DFT results

compound	symmetry	case	lab value	functional	remark	V/N [Å3/atom]
GeSn2Si	Cm	-	-	HISS	-	28.9
HgSr2P2	I4/mmm, no. 139	-	-	r2SCAN	-	31.2
WSTe	P-3m1, no. 164	-	-	r2SCAN+rVV10	-	21.7
TiHf2GeC4	P3m1, no. 156	-	-	rSCAN	doubtful: the cell isn't fully relaxed	14.2
ordered Co2NiAl0.5In2.5	I4/mmm, no. 139	-	-	vdW-DF-cx	-	14.5
MgZr3N	Pm-3m	-	-	mBEEF	-	18.2
NiPtV	P-6m2, no. 187	-	-	r2SCAN+rVV10	-	12.8
Pt2YMg	Fm-3m, no. 225	-	-	PBEsol	-	18.3
Ca3AuN	Pm-3m	-	volume = 22.42 Å³/atom (diffraction)	r2SCAN	-	22.2
IrAlLi2O4	P2/m, no. 10	-	-	PET-OMat-S (machine-learned potential)	-	9.2
alpha-cristobalite GeO2	P4_12_12, no. 92	uniaxial strain ε = +2.25% along [100]	unstrained GeO2 (P42/mnm): volume = 9.26 Å³/atom (diffraction)	r2SCAN+D3(BJ)-ATM	-	14.5
TlLiC	F-43m, no. 216	-	-	PBEsol	-	14.0